We ran r2SCAN meta-GGA on SrCaFe2As2F2 (P4mm, #99) (remark: without LO-TO splitting) and found that its ω_max(Γ) is 318 cm-1.
When gamma-Zn3(PO4)2 is calculated with r2SCAN meta-GGA (remark: without LO-TO splitting), the ω_max(Γ) is 1120 cm-1.
When NaSH (P2_1/m, #11) is calculated with r2SCAN meta-GGA (remark: without LO-TO splitting), the ω_max(Γ) is 2635 cm-1.
When Ti5GeSb2 (I4/mcm, #140) is calculated with r2SCAN meta-GGA (remark: without LO-TO splitting), the ω_max(Γ) is 340 cm-1.
When phe-BeP2N4 is calculated with r2SCAN meta-GGA (remark: without LO-TO splitting), the ω_max(Γ) is 1190 cm-1.
When ordered Sn0.5Si0.5F3 (C2/c, #15) is calculated with r2SCAN meta-GGA (remark: without LO-TO splitting), the ω_max(Γ) is 792 cm-1.
When NiTi3Sn2(PO4)6 (R3) is calculated with r²SCAN+U (remark: without LO-TO splitting), the ω_max(Γ) is 1239 cm-1.
When rhombohedral Sb2Te3 (R-3m) is calculated with r²SCAN+rVV10 (remark: without LO-TO splitting), the ω_max(Γ) is 173 cm-1. Measurements on it find a highest zone-centre phonon of 165.3 cm⁻¹ (rhombohedral layered tetradymite type, single crystal, 300 K, Raman spectroscopy).
We ran r²SCAN+U on SrMnF6 (R-3, #148) (remark: without LO-TO splitting) and found that its ω_max(Γ) is 613 cm-1.
We ran r2SCAN meta-GGA on RbAlF4 (Pmmn, #59) (remark: without LO-TO splitting) and found that its ω_max(Γ) is 686 cm-1.
We ran r2SCAN meta-GGA on Ba3B6O11(OH)2 (Pc) (remark: without LO-TO splitting) and found that its ω_max(Γ) is 3432 cm-1.
When Nb5Ge3 (I4/mcm) is calculated with r2SCAN meta-GGA (remark: without LO-TO splitting), the ω_max(Γ) is 319 cm-1.
When HfNiSi (F-43m, #216) is calculated with r2SCAN meta-GGA (remark: without LO-TO splitting), the ω_max(Γ) is 307 cm-1.
We ran r2SCAN meta-GGA on B2 FeCo (Pm-3m, #221) (remark: without LO-TO splitting) and found that its ω_max(Γ) is 279 cm-1.
We ran r²SCAN+rVV10 on Cs2Sn2O3 (Pnma, #62) (remark: without LO-TO splitting) and found that its ω_max(Γ) is 648 cm-1.
When β-V2O5 (P2_1/m, #11) is calculated with r²SCAN+rVV10 (remark: without LO-TO splitting), the ω_max(Γ) is 1100 cm-1. In experiments on it, the highest zone-centre phonon is 1017 cm⁻¹ (powder, Raman spectroscopy).
When RbYbO2 (R-3m, #166) is calculated with r2SCAN meta-GGA (remark: without LO-TO splitting), the ω_max(Γ) is 485 cm-1.
When CaMg2VF8 (Cmmm, #65) is calculated with r²SCAN+U (remark: without LO-TO splitting), the ω_max(Γ) is 503 cm-1.
We ran r2SCAN meta-GGA on CaY2S4 (Pnma) (remark: without LO-TO splitting) and found that its ω_max(Γ) is 340 cm-1.
When Lu(OH)2Cl (Pnma, #62) is calculated with r²SCAN+rVV10 (remark: without LO-TO splitting), the ω_max(Γ) is 3708 cm-1.
We ran r2SCAN meta-GGA on GaSbO4 (I4_1md, #109) (remark: without LO-TO splitting) and found that its ω_max(Γ) is 800 cm-1.
We ran r²SCAN+rVV10 on AgMg2GaSe4 (I-42m, #121) (remark: without LO-TO splitting) and found that its ω_max(Γ) is 288 cm-1.
When Li2BeSiO4 (C2221) is calculated with r2SCAN meta-GGA (remark: without LO-TO splitting), the ω_max(Γ) is 1005 cm-1.
We ran r2SCAN meta-GGA on LaNi2B2C (I4/mmm, #139) (remark: without LO-TO splitting) and found that its ω_max(Γ) is 1258 cm-1.
We ran r²SCAN+rVV10 on In4Se3S2 (C2/m, #12) (remark: without LO-TO splitting) and found that its ω_max(Γ) is 259 cm-1.
We ran r²SCAN+rVV10 on Al2Si2O5(OH)4 (Cc) (remark: without LO-TO splitting) and found that its ω_max(Γ) is 3867 cm-1. In experiments on Al2Si2O5(OH)4 (P1), the highest zone-centre phonon is 3684 cm⁻¹ (powder, Raman).
When Rb2AuSbS4 (Pbcm, #57) is calculated with r²SCAN+rVV10 (remark: has imaginary modes; without LO-TO splitting), the ω_max(Γ) is 422 cm-1.
We ran r2SCAN meta-GGA on SrEr2O4 (Pnma, #62) (remark: without LO-TO splitting) and found that its ω_max(Γ) is 625 cm-1.
We ran r2SCAN meta-GGA on MgRh2RuO6 (R3, #146) (remark: without LO-TO splitting) and found that its ω_max(Γ) is 638 cm-1.
We ran r2SCAN meta-GGA on Li5NCl2 (R-3m, #166) (remark: without LO-TO splitting) and found that its ω_max(Γ) is 666 cm-1.
When NaCdPO4 (Pnma, #62) is calculated with r2SCAN meta-GGA (remark: without LO-TO splitting), the ω_max(Γ) is 1113 cm-1.
When NiP2O6 (C2/c) is calculated with r²SCAN+U (remark: without LO-TO splitting), the ω_max(Γ) is 1342 cm-1.